[r2SCAN+U] double perovskite Tb2NiMnO6 (remark: 4f levels left out): theoretical band gap = 2.09 eV
[r2SCAN+rVV10] trigonal Hg2TiSe2 [P-3m1]: E_f = -0.76 eV per atom
[r2SCAN+rVV10] NaCrTiO4 [P21/m]: K_0 = 91 GPa
[r2SCAN+rVV10] tetragonal Tl2MgSnTe4 [I-42m]: atomic volume = 32.6 Å3/atom
[HSE06 hybrid DFT] ullmannite-type IrSbS: Heyd–Scuseria–Ernzerhof (HSE06) bulk modulus B = 160 GPa, shear modulus (HSE06) = 103 GPa, elastic modulus E at the HSE06 level = 254 GPa
[HSE06 hybrid DFT] orthorhombic Pb2CdF6 [Immm]: theoretical band gap = 5.19 eV
[r2SCAN meta-GGA] Ca2ErRh2 [Immm] (remark: 4f moments left out): magnetic moment = 0.00 Bohr magnetons per atom
[r2SCAN meta-GGA] Ti4GeSiC2 [P-6m2]: E_f = -0.87 eV per atom
[GGA-PBEsol] monoclinic Li2YScO4 [P2/c]: crystal density = 3.92 g/cm3
[r2SCAN meta-GGA] BaFe2P2 [I4/mmm]: atomic volume = 19.3 Å3/atom; vs measured: volume 18.35 Å³/atom (diffraction)
[HSE06 hybrid DFT] rhombohedral SnP2S6 [R3]: theoretical smallest valence-to-conduction band separation at the same k-point = 2.40 eV
[r2SCAN+U] LiCoP2O7 [P1]: E_f = -2.21 eV per atom